First-principles data

formula, space group, system, theory, remark, result, lab value
ordered Mg0.25Cd0.75S0.5Se0.5, Amm2, "antimony substituting for selenium, 1/8 substitution", r²SCAN, doubtful, theoretical widest DOS gap near the Fermi level E_F 0.851 eV, -
SrCaHgP2, Cmc21, -, r2SCAN+D3(BJ), -, theoretical widest DOS gap near the Fermi level E_F 0.880 eV; theoretical ε(lowest unoccupied) − ε(highest occupied) 0.880 eV, -
In2Al5P3As4, R3m, "tellurium substituting for phosphorus (next to 4 Al), 1/9 substitution", HSE06, -, theoretical widest DOS gap near the Fermi level E_F 1.749 eV; theoretical ε(lowest unoccupied) − ε(highest occupied) 0.000 eV, -
Mg3Cd4S6Se, Cm, -, mBEEF, -, theoretical widest DOS gap near the Fermi level E_F 2.389 eV; theoretical ε(lowest unoccupied) − ε(highest occupied) 2.389 eV, -
epsilon-VPO5, Cc, "silicon substituting for phosphorus, 1/4 substitution", PBEsol+U, -, theoretical widest DOS gap near the Fermi level E_F 2.075 eV; theoretical ε(lowest unoccupied) − ε(highest occupied) 0.000 eV, -
Mg2RhBiO6, R3, "cobalt substituting for rhodium, 1/4 substitution", r²SCAN, -, theoretical widest DOS gap near the Fermi level E_F 0.316 eV; theoretical ε(lowest unoccupied) − ε(highest occupied) 0.262 eV, -
CsC2N5, C2/c, "aluminum substituting for carbon (2-fold site), 1/8 substitution", HSE06, -, theoretical widest DOS gap near the Fermi level E_F 2.229 eV; theoretical ε(lowest unoccupied) − ε(highest occupied) 2.229 eV; total magnetic moment per cell 1 Bohr magnetons; maximum spin magnetic moment on a single atom 0.578 Bohr magnetons, -
CrCdO6I, P312, "neutral oxygen vacancy, 27-atom host supercell", N12-SX, not the ground state, theoretical widest DOS gap near the Fermi level E_F 2.086 eV; theoretical ε(lowest unoccupied) − ε(highest occupied) 2.086 eV; total magnetic moment per cell 9 Bohr magnetons; maximum spin magnetic moment on a single atom 2.714 Bohr magnetons, -
CuGeO3, -, sheet, HSE06, -, theoretical widest DOS gap near the Fermi level E_F 3.557 eV; theoretical ε(lowest unoccupied) − ε(highest occupied) 3.557 eV; maximum spin magnetic moment on a single atom 0.758 Bohr magnetons, -
FeAs4, C2/m, "sulfur substituting for arsenic (next to 3 As and 1 Fe), 1/24 substitution", HSE06, -, theoretical widest DOS gap near the Fermi level E_F 0.281 eV; theoretical ε(lowest unoccupied) − ε(highest occupied) 0.000 eV, -
ordered BeSe0.5Te0.5, I-42d, -, HSE06, -, theoretical widest DOS gap near the Fermi level E_F 2.966 eV; theoretical ε(lowest unoccupied) − ε(highest occupied) 2.966 eV, -
Ag2CdSnS3Se, Cm, "chlorine substituting for sulfur (site 1 of 2), 16.7% Cl substitution", SG4, -, theoretical widest DOS gap near the Fermi level E_F 0.363 eV; theoretical ε(lowest unoccupied) − ε(highest occupied) 0.000 eV, -
wurtzite CdTe, -, "manganese substituting for cadmium, 1/18 substitution", RS-DDH, -, theoretical widest DOS gap near the Fermi level E_F 1.615 eV; theoretical ε(lowest unoccupied) − ε(highest occupied) 1.615 eV; total magnetic moment per cell 5 Bohr magnetons; maximum spin magnetic moment on a single atom 4.439 Bohr magnetons, "CdTe (P63mc): band gap 1.47 eV (film, UV-Vis absorption)"
Sr5CaO6, C2/m, "yttrium substituting for strontium (site 2 of 3), 20% Y substitution", BEEF-vdW, -, theoretical widest DOS gap near the Fermi level E_F 3.399 eV; theoretical ε(lowest unoccupied) − ε(highest occupied) 0.000 eV, -
Be3Zn3SeTe5, P3m1, "iodine substituting for tellurium (site 5 of 5), 1/15 substitution", LDA, -, theoretical widest DOS gap near the Fermi level E_F 1.123 eV; theoretical ε(lowest unoccupied) − ε(highest occupied) 0.000 eV, -
MgB4, Pnma, "Be substituting for B (5-fold site), 1 in 32", HSE06, -, theoretical widest DOS gap near the Fermi level E_F 0.383 eV; theoretical ε(lowest unoccupied) − ε(highest occupied) 0.000 eV, -
BaCF, C2/m, -, r2SCAN+D4, -, theoretical widest DOS gap near the Fermi level E_F 3.611 eV; theoretical ε(lowest unoccupied) − ε(highest occupied) 3.611 eV, -
CaBiO3, C2/c, -, N12-SX, -, theoretical widest DOS gap near the Fermi level E_F 1.905 eV; theoretical ε(lowest unoccupied) − ε(highest occupied) 1.905 eV, -
OsCd2C6N6, P-31m, -, DD-r2SCANH, -, theoretical widest DOS gap near the Fermi level E_F 4.919 eV; theoretical ε(lowest unoccupied) − ε(highest occupied) 4.919 eV, -
Sr2SnF8, C2/m, -, PBEsol, -, theoretical widest DOS gap near the Fermi level E_F 4.556 eV; theoretical ε(lowest unoccupied) − ε(highest occupied) 4.556 eV, -
minium (Pb3O4), -, "sodium substituting for lead (6-fold site), 1/12 substitution", r²SCAN, -, theoretical widest DOS gap near the Fermi level E_F 1.370 eV; theoretical ε(lowest unoccupied) − ε(highest occupied) 0.000 eV, undoped Pb3O4 (P42/mbc): band gap 2.1 eV (diffuse reflectance spectroscopy)
akimotoite (MgSiO3), R-3, "Br substituting for O, 4.17% Br", DD-PBE0, -, theoretical widest DOS gap near the Fermi level E_F 4.352 eV; theoretical ε(lowest unoccupied) − ε(highest occupied) 3.275 eV; total magnetic moment per cell 1 Bohr magnetons; maximum spin magnetic moment on a single atom 0.338 Bohr magnetons, "undoped MgSiO3 (enstatite, Pbca): band gap 8.8 eV (300 K, normal-incidence specular reflectance)"
Th2N2S, P-3m1, -, r2SCAN+rVV10, -, theoretical widest DOS gap near the Fermi level E_F 1.675 eV; theoretical ε(lowest unoccupied) − ε(highest occupied) 1.675 eV, -
ScSb3Se4Te2, -, 2D sheet, r²SCAN, -, theoretical widest DOS gap near the Fermi level E_F 1.088 eV; theoretical ε(lowest unoccupied) − ε(highest occupied) 1.088 eV, -
ordered Sn0.375Ge0.625Se0.125Te0.875, P1, "sulfur substituting for tellurium (site 2 of 7), 1/14 substitution", evGW0@r2SCAN, doubtful, theoretical widest DOS gap near the Fermi level E_F 0.210 eV; theoretical ε(lowest unoccupied) − ε(highest occupied) 0.210 eV, -
Ga2Se2Te, I4_1md, "antimony substituting for tellurium, 1/6 substitution", PBEsol, doubtful, theoretical widest DOS gap near the Fermi level E_F 0.760 eV, -
Li3TaO4, P2/c, -, DD-r2SCANH, -, theoretical widest DOS gap near the Fermi level E_F 7.215 eV; theoretical ε(lowest unoccupied) − ε(highest occupied) 7.215 eV, "Li3TaO4 (alloy, Fm-3m): band gap 4.65 eV"
LiLa2FeO6, R-3, "Mo substituting for Fe, 1 in 4", HSE06, not the ground state; doubtful, theoretical widest DOS gap near the Fermi level E_F 1.464 eV, -
SnS, P2_1/m, -, optB86b-vdW, -, theoretical widest DOS gap near the Fermi level E_F 0.297 eV; theoretical ε(lowest unoccupied) − ε(highest occupied) 0.297 eV, "SnS (orthorhombic, distorted NaCl): band gap 1.09 eV (300 K, direct)"
SeO2, P2_12_12_1, "antimony substituting for selenium, 1/8 substitution", DD-r2SCANH, doubtful, theoretical widest DOS gap near the Fermi level E_F 2.626 eV, -
NaAg3S2, Fd-3m, -, GW (G0W0 from HSE06), -, theoretical widest DOS gap near the Fermi level E_F 2.027 eV; theoretical ε(lowest unoccupied) − ε(highest occupied) 2.027 eV, -
CsCl2, I4/mmm, "neutral interstitial argon atom, 30-atom host supercell", HSE06, -, theoretical widest DOS gap near the Fermi level E_F 4.113 eV; theoretical ε(lowest unoccupied) − ε(highest occupied) 4.113 eV, -